Computed values

## AlAs4In4P (Cm), neutral Al antisite on the In site (Al_In) (site 2 of 4), 30-atom simulation cell
LAK results
calculated largest energy gap near the Fermi level: 1.139 eV
calculated energy separation between the highest filled and lowest empty states: 1.139 eV

## Li2MoO6Ti (R3)
r2SCAN0 results
calculated largest energy gap near the Fermi level: 4.921 eV
calculated energy separation between the highest filled and lowest empty states: 4.921 eV

## W2MoS4Se2, Fe substituting for W (next to 6 S) in a sheet, 16.7% Fe
HSE03 results
remark: doubtful: the run may have ended in a false, metastable or unconverged electronic or spin state
calculated largest energy gap near the Fermi level: 0.421 eV
calculated energy separation between the highest filled and lowest empty states: 0.421 eV
net spin magnetisation per cell: 1.961 μB
maximum spin magnetic moment on a single atom: 2.042 μB

## low quartz (silica), Ge replacing Si (Ge_Si), sublattice concentration 1/9
HSE06@PBE results
calculated largest energy gap near the Fermi level: 7.037 eV
calculated energy separation between the highest filled and lowest empty states: 7.037 eV
lab value: undoped SiO2 (quartz, P3121): band gap = 9.0 eV (approximate)

## Cl2NbS2 (C2/m)
HSE06@PBE results
calculated largest energy gap near the Fermi level: 2.170 eV
calculated energy separation between the highest filled and lowest empty states: 2.170 eV
lab value: band gap = 1.89 eV (single crystal, 298 K, indirect, optical absorption)

## TiSn2S6 (P-3m1)
vdW-DF-cx results
calculated largest energy gap near the Fermi level: 0.496 eV
calculated energy separation between the highest filled and lowest empty states: 0.496 eV

## CdTe2Zn (R3m), neutral Zn-site vacancy (V_Zn), 28-atom simulation cell
r2SCAN meta-GGA results
calculated largest energy gap near the Fermi level: 1.473 eV
calculated energy separation between the highest filled and lowest empty states: 0.000 eV

## Cd5S4Se (R3m)
PBE0 results
calculated largest energy gap near the Fermi level: 2.282 eV
calculated energy separation between the highest filled and lowest empty states: 2.282 eV

## CdHgZnTe3 (P1), As substituting for Te (site 1 of 6), 1 in 18
r2SCAN meta-GGA results
calculated largest energy gap near the Fermi level: 0.821 eV
calculated energy separation between the highest filled and lowest empty states: 0.000 eV

## N2OTi2 (Cmc21), P replacing O (P_O), sublattice concentration 1/6
HSE06 hybrid DFT results
calculated largest energy gap near the Fermi level: 1.593 eV
calculated energy separation between the highest filled and lowest empty states: 1.593 eV
net spin magnetisation per cell: 1 μB
maximum spin magnetic moment on a single atom: 0.337 μB

## MgZnRh4O8 (F-43m), neutral Mg-on-Rh antisite, 28-atom cell
LAK results
calculated largest energy gap near the Fermi level: 1.511 eV
calculated energy separation between the highest filled and lowest empty states: 0.000 eV

## CuAu-ordered GaInP2
r2SCANh results
calculated largest energy gap near the Fermi level: 1.933 eV
calculated energy separation between the highest filled and lowest empty states: 1.933 eV
lab value: Ga0.5In0.5P (alloy, F-43m): band gap = 1.92 eV (298 K, totally disordered alloy, near 1:1 Ga:In)

## Cd3SSe2 (P3m1)
r2SCAN meta-GGA results
calculated largest energy gap near the Fermi level: 1.153 eV
calculated energy separation between the highest filled and lowest empty states: 1.153 eV

## F2HLi (R-3m)
r2SCAN meta-GGA results
calculated largest energy gap near the Fermi level: 8.894 eV
calculated energy separation between the highest filled and lowest empty states: 8.894 eV

## FeLi2P2S6 (P312), Te replacing S (Te_S), with 5.56% tellurium
DFT (PBEsol) results
calculated largest energy gap near the Fermi level: 0.423 eV
calculated energy separation between the highest filled and lowest empty states: 0.055 eV

## Ge3O8Si (Immm)
PBE0@PBE results
calculated largest energy gap near the Fermi level: 5.073 eV
calculated energy separation between the highest filled and lowest empty states: 5.073 eV

## Li2OSeZn (P4/mmm), neutral Zn antisite on the Li site (Zn_Li), 40-atom simulation cell
DFT (PBE) results
calculated largest energy gap near the Fermi level: 0.275 eV
calculated energy separation between the highest filled and lowest empty states: 0.000 eV

## AlB2P3 (Cmc21), neutral B vacancy, 72-atom cell
HSE06 hybrid DFT results
calculated largest energy gap near the Fermi level: 0.907 eV
calculated energy separation between the highest filled and lowest empty states: 0.000 eV
maximum spin magnetic moment on a single atom: 0.212 μB

## MgZnSn2O6 (R3), Sb substituting for Sn (site 2 of 2), 1 in 8
r2SCAN meta-GGA results
calculated largest energy gap near the Fermi level: 2.460 eV
calculated energy separation between the highest filled and lowest empty states: 0.000 eV

## tetragonal hafnia, Ta replacing Hf (Ta_Hf), sublattice concentration 1/8
revPBE results
calculated largest energy gap near the Fermi level: 3.842 eV
calculated energy separation between the highest filled and lowest empty states: 0.000 eV
lab value: undoped HfO2 (phase not stated): band gap = 5.6 eV

## O9Sc4Y2 (R3), N replacing O (N_O) (site 3 of 5), with 11.1% nitrogen
PBE0 results
remark: doubtful
calculated largest energy gap near the Fermi level: 3.332 eV

## RbCOF3 (rubidium trifluoromethoxide) (P21/c), N replacing O (N_O), sublattice concentration 1/4
HSEsol results
calculated largest energy gap near the Fermi level: 3.384 eV
calculated energy separation between the highest filled and lowest empty states: 2.837 eV
net spin magnetisation per cell: 1 μB
maximum spin magnetic moment on a single atom: 0.585 μB

## Ga2Al2SnO8 (C2/m)
DFT (PBEsol) results
calculated largest energy gap near the Fermi level: 2.885 eV
calculated energy separation between the highest filled and lowest empty states: 2.885 eV

## Al2GaO6Sc (Cm), neutral Al-site vacancy (V_Al) (site 1 of 2), 30-atom simulation cell
revPBE results
calculated largest energy gap near the Fermi level: 3.642 eV
calculated energy separation between the highest filled and lowest empty states: 0.319 eV

## STeZn2 (P3m1), neutral H interstitial defect (H_i), 36-atom simulation cell
DFT (PBEsol) results
remark: doubtful
calculated largest energy gap near the Fermi level: 0.684 eV
lab value: undoped ZnS0.5Te0.5 (alloy): band gap = 2.36 eV

## BiSb3Te6 (P1), neutral Te vacancy (site 5 of 6), 30-atom cell
r2SCAN+D3(BJ)-ATM results
calculated largest energy gap near the Fermi level: 0.494 eV
calculated energy separation between the highest filled and lowest empty states: 0.494 eV
lab value: undoped BiSb3Te6 (alloy, R-3m): band gap = 0.17 eV (FTIR absorption edge)

## Al3As2Ga2P3 (Imm2), neutral native P interstitial (P_i), 30-atom simulation cell
DFT (PBEsol) results
remark: doubtful: the moment doesn't fit the electron count, so bands are partly filled on this k-mesh
calculated largest energy gap near the Fermi level: 0.720 eV
calculated energy separation between the highest filled and lowest empty states: 0.000 eV

## NaBiF4 (sodium bismuth fluoride) (R-3m)
HSE06@PBE results
calculated largest energy gap near the Fermi level: 6.009 eV
calculated energy separation between the highest filled and lowest empty states: 6.009 eV

## GeMg2O6Ti (R3), Ga replacing Ti (Ga_Ti), sublattice concentration 1/4
DFT (PBEsol) results
calculated largest energy gap near the Fermi level: 3.342 eV
calculated energy separation between the highest filled and lowest empty states: 0.000 eV

## GaS (gallium(II) sulfide), freestanding sheet
HSE06+D3(BJ) results
calculated largest energy gap near the Fermi level: 3.329 eV
calculated energy separation between the highest filled and lowest empty states: 3.329 eV

## AsKNa2O4 (I-42m), Si replacing As (Si_As), sublattice concentration 1/4
DFT (PBE) results
calculated largest energy gap near the Fermi level: 3.562 eV
calculated energy separation between the highest filled and lowest empty states: 0.000 eV

## AlGaN2 (P3m1)
DFT (PBEsol) results
calculated largest energy gap near the Fermi level: 2.839 eV
calculated energy separation between the highest filled and lowest empty states: 2.839 eV